Simulation summary

10H-ZnS, (11-20) surface plane by r2SCAN → surface energy σ 0.54 J/m2
Pd3Al2 (I4/mmm, no. 139) by r2SCAN → formation energy -0.85 eV atom⁻¹
FeNi4 (I4/m) by r2SCAN → bulk modulus K 211 GPa
B2 OsAl, (210) surface plane by PBEsol → work function 4.59 eV
Ag2HgSiTe4 (I-42m) by HSE06 → HSE06 birefringence at 248 nm 0.052, n(248 nm, HSE06) 2.33
Mn2Pd9Sb (P4/mmm, no. 123) by r2SCAN → net spin moment 0.80 μ_B/atom
AlSiTe (R-3m), bands: hse06, direction: fastest, kelvin: 300, field: 20, length: 50, mass: 0.24 by ensemble Monte Carlo (on r2SCAN's valleys corrected by HSE06, with an input set by hand) (remark: with an input chosen by hand) → drift velocity of electrons in an electric field of 20 kV/cm 0.701 10⁷ cm/s, mean electron energy ⟨E⟩ (F = 20 kV/cm) 0.059 eV, mean electron velocity over the first 50 nm of travel (E = 20 kV/cm) 0.62 10⁷ cm/s, μ_e along the field (Monte Carlo) 510 cm² V⁻¹ s⁻¹
VRh2 (Cmcm) by r2SCAN → volume 13.6 Å³ per atom
double perovskite LiLa2NbO6 by HSEsol → calculated bandgap energy 5.15 eV
RbInTe2 (I4/mcm, no. 140), (110) surface plane by r2SCAN+rVV10 → ionization potential 3.40 eV
Li2ZnSiTe4 (I-42m, no. 121) by Boltzmann equation in r2SCAN → Wigner coherence term as a fraction of the total lattice thermal conductivity at 300 K (r2SCAN, Boltzmann transport) 1.21 %, max/min LTC anisotropy at 300 K (DFT-r2SCAN + BTE) 2.12, lattice contribution to the thermal conductivity along the least conducting axis at 300 K, calculated by solving the BTE with the r²SCAN functional 3.28 W/(m K), mean relative spectral width of the phonon modes at 300 K from Boltzmann transport theory at the r²SCAN level 1.08 %, average lattice thermal conductivity at 300 K (r2SCAN) 5.73 W/(m K)
ordered ZnTe0.8S0.2 (Imm2, no. 44) by Boltzmann equation in r2SCAN+rVV10 → Wigner coherence term as a fraction of the total lattice thermal conductivity at 300 K (r2SCAN, Boltzmann transport) 1.27 %, max/min LTC anisotropy at 300 K (DFT-r2SCAN + BTE) 1.28, lattice contribution to the thermal conductivity along the least conducting axis at 300 K, calculated by solving the BTE with the r²SCAN functional 7.91 W/(m K), mean relative spectral width of the phonon modes at 300 K from Boltzmann transport theory at the r²SCAN level 1.27 %, r²SCAN+rVV10 κ_l,avg at T = 300 K 9.02 W/(m K)
InGeTe3 (R-3, no. 148) by r2SCAN+rVV10 → formation energy -0.27 eV atom⁻¹
Co2AlB2 (Cmmm, no. 65) by r2SCAN → mass per unit volume 6.25 g/cm3, energy above the convex hull of competing phases 69 meV atom⁻¹, cohesive energy 5.35 eV atom⁻¹, electronic DOS g(E_F) 0.36 per eV per atom
wurtzite-derived Mg2PN3, (100) surface plane by r2SCAN → ionization potential 3.76 eV
KH2PO3S (Cm) by HSE06+D3 → calculated smallest direct gap 6.22 eV, mass per unit volume 2.28 g/cm3, energy above the convex hull of competing phases -16 meV atom⁻¹
Pb2TeBr2 (P-3m1, no. 164) by HSEsol → net spin moment 0.00 μ_B/atom
Ba2OTe (P4/nmm, no. 129) by r2SCAN+rVV10 → formation energy -2.52 eV atom⁻¹
BaAu3Ga4 (P4/mmm) by r2SCAN, with independent particles → k (film, λ = 193 nm) 1.63, thin-film refractive index (n) at λ = 193 nm 1.05, thickness for OD 3 at 193 nm 69 nm
Mg3Au2 (I4/mmm) by r2SCAN → volume 18.1 Å³ per atom
Pb3CdSe4 (R-3m, no. 166) by HSE06 → calculated smallest direct gap 0.90 eV
luzonite-type In0.25Ga0.75P (P-43m, no. 215), (100) surface plane by r2SCAN+rVV10 → surface energy σ 1.23 J/m2
Ca4Al2Si2O11 (C2, no. 5) by the Bethe-Salpeter equation (on r2SCAN's bands) → S_1 exciton binding energy (BSE) 0.725 eV, oscillator strength f of the lowest-energy bright exciton, maximized over light polarization 0.58 per nm³, total oscillator strength density of the lowest-lying bright exciton 0.19 per nm³, energy spacing from the lowest singlet exciton (S_1) to the first nondark one 0.000 meV, splitting between the lowest singlet and the lowest bright exciton 0.000 meV
monoclinic Y2O3 by r2SCAN → mass per unit volume 5.45 g/cm3, energy above the convex hull of competing phases 34 meV atom⁻¹, cohesive energy 7.19 eV atom⁻¹; vs expt.: density = 5.43 g/cm³ (monoclinic); Y2O3 (Ia-3): cohesive energy = 7.21 eV per atom (with the zero-point motion left in, extrapolated to 0 K, from enthalpies of formation and atomisation)